First-principles data

## TiAg5Hg (space group Pmma)
r2SCAN meta-GGA results
energy of formation: 0.0 eV/atom

## CaIn (space group Pm-3m)
r2SCAN meta-GGA results
energy of formation: -0.6 eV/atom

## CsMn2SbBr2 (space group Cmcm)
r2SCAN meta-GGA results
net moment: 0.0 μB/atom

## Ni3Ga2Ge (space group C2/m)
r2SCAN meta-GGA results
energy of formation: -0.3 eV/atom

## Sc8Fe3Ru4 (space group Pm-3m), double counting: fixed, bands: r2scan, kelvin: 600
r2SCAN+DMFT at 600 K with a fixed double counting, paramagnetic results
paramagnet's gap by DMFT: 0.0 eV
mass enhancement by DMFT: 1.28
electronic heat capacity coefficient γ by DMFT, per formula unit: 43.9 mJ/(mol K²)
paramagnet's largest lasting local moment along one axis by DMFT: 0.49 μB
largest instantaneous local moment along one axis by DMFT: 1.66 μB

## CaIrO4 (space group C2/c)
HSE06 hybrid DFT results
theoretical band gap: 1.2 eV

## ZrTi2NbMoN5 (space group R3m)
r2SCAN meta-GGA results
density: 7.11 g/cm³
energy above competing phases: 162 meV/atom
cohesive energy: 6.50 eV/atom
states at Fermi level: 0.24 per eV per atom

## VZn2 (10-12) (space group P6/mmm)
r2SCAN+D4 results
work function: 3.8 eV

## InSbO3 (space group R-3)
r2SCAN+rVV10 results
theoretical least direct gap: 2.92 eV

## marcasite-type nickel diselenide (space group Pnnm), double counting: fixed, bands: r2scan, kelvin: 600
r2SCAN+DMFT at 600 K with a fixed double counting results
magnetic ions' share of the states at the poorer edge of the gap by DMFT, taken as 0 if there is no gap or a wide band sets it: 0.00 %

## SrZrO3 (space group R-3m)
r2SCAN meta-GGA results
volume: 20 Å³/atom
lab value: SrZrO3 (Pnma): volume = 13.79 Å³/atom (diffraction)

## Li2CrNbV2O8 (space group C2/c)
r2SCAN+U results
density: 4.33 g/cm³
energy above competing phases: 26 meV/atom

## Pa2CrSi2 (space group C2/c)
r2SCAN meta-GGA results
volume: 20 Å³/atom

## PaSb (space group R-3m)
r2SCAN+rVV10 results
bulk modulus: 79 GPa

## half-Heusler ThPtSn
r2SCAN meta-GGA results
net moment: 0.0 μB/atom

## Fe7SiO12 (space group Fdd2)
r2SCAN+U results
density: 4.82 g/cm³
energy above competing phases: 72 meV/atom

## BaCr2Te4 (space group P-1)
r2SCAN+rVV10 results
volume: 32 Å³/atom

## MnFeF6 (space group C2/c), transition: Néel
HSE06 fit to orders results
Curie-Weiss temperature by the fit to orders in HSE06: -224 K

## LaTh2 (space group P-3m1)
r2SCAN+rVV10 results
shear modulus: 31 GPa
Young's modulus: 74.5 GPa

## Cs4PtAu2 (space group I-42d)
HSEsol results
energy of formation: -0.1 eV/atom

## MgSnP2 (space group I-42d)
r2SCAN meta-GGA results
density: 3.41 g/cm³
energy above competing phases: -9 meV/atom
cohesive energy: 3.35 eV/atom

## Pr4Mn8GeSi3C4 (space group Pm)
DFT (PBEsol) results
volume: 14 Å³/atom

## Nb4MnC4 (100) (space group I4/m)
r2SCAN meta-GGA results
surface energy: 2.2 J/m2

## Pt3CTe (space group R-3)
r2SCAN+rVV10 results
density: 14.24 g/cm³
energy above competing phases: 339 meV/atom
cohesive energy: 5.52 eV/atom
states at Fermi level: 0.42 per eV per atom